First-principles data

1. Nb2Cu [#139]: r²SCAN formation enthalpy 0.17 eV per atom
2. Sc4Pt3Zn [#166]: r²SCAN formation enthalpy -1.10 eV per atom
3. MgSnP2 [I-42d]: r2SCAN+rVV10 formation enthalpy -0.40 eV per atom
4. δ-tripotassium hexafluoroaluminate: r2SCAN+rVV10 formation enthalpy -3.46 eV per atom; vs experimental value: K3AlF6 (I41/a): formation enthalpy = -3330 kJ/mol (298 K, thermochemical tables)
5. Hf3Nb3N [#227]: r²SCAN formation enthalpy -0.52 eV per atom
6. CoHg8As7P8 [P1]: r2SCAN+rVV10 formation enthalpy 0.10 eV per atom
7. Bi2NiO6 [#136]: r2SCAN+U+rVV10 formation enthalpy -1.06 eV per atom
8. Ta3Te2 [#139]: r2SCAN+rVV10 formation enthalpy -0.29 eV per atom
9. NiAsO3 [#1]: r2SCAN+U formation enthalpy -1.34 eV per atom
10. MgIn2Se4 [Fd-3m]: r2SCAN+rVV10 formation enthalpy -0.91 eV per atom
11. Ca2Zn17 [R-3m]: r²SCAN formation enthalpy -0.20 eV per atom
12. ScPd6Bi [P4/mmm]: r²SCAN formation enthalpy -0.56 eV per atom
13. B3 beryllium telluride: r²SCAN formation enthalpy -0.47 eV per atom
14. titanium(III) nitride, spin-unpolarized: r²SCAN formation enthalpy -1.95 eV per atom; vs experimental value: TiN (fcc metal lattice, Fm-3m): formation enthalpy = -337.9 kJ/mol (298 K)
15. FeCu3Si8P12 [#1]: r²SCAN formation enthalpy -0.25 eV per atom
16. PbY2Te4 [#62]: r2SCAN+rVV10 formation enthalpy -1.30 eV per atom
17. Dy5Au2Sb [#140]: r²SCAN formation enthalpy -0.89 eV per atom
18. CaNi2O3(O2) [#59]: r²SCAN formation enthalpy -1.39 eV per atom
19. Ni9GaB8 [Cmcm]: r²SCAN formation enthalpy -0.24 eV per atom
20. Ta2Al4C5 [#166]: PBEsol formation enthalpy -0.26 eV per atom
21. Si28BC3 [#217]: B3LYP formation enthalpy 0.20 eV per atom
22. Sr8Ca15VSb16 [#8]: HSEsol formation enthalpy -1.13 eV per atom
23. ScMoO4 [P-1]: PBE0 formation enthalpy -2.65 eV per atom
24. InAsTe3 [#14]: HSE06 formation enthalpy -0.09 eV per atom